Crystal, Symmetry, experiment, Method, Remark, ω_max(Γ) [1/cm]
MgGeO3, No. 8, "MgGeO3 (R-3): highest zone-centre phonon 719 cm⁻¹ (powder, 293 K, Raman spectroscopy)", MACE-MPA-0 (machine-learned potential), without LO-TO splitting, 765